First-principles data

Formula & Space group & System & Functional & Ionization potential [eV] & lab value \\
\hline
zinc-blende ZnS & F-43m & (110) surface, 7.6 Å film & PBEsol & 6.1 & ionisation energy = 7.5 eV ((110) face, photoemission) \\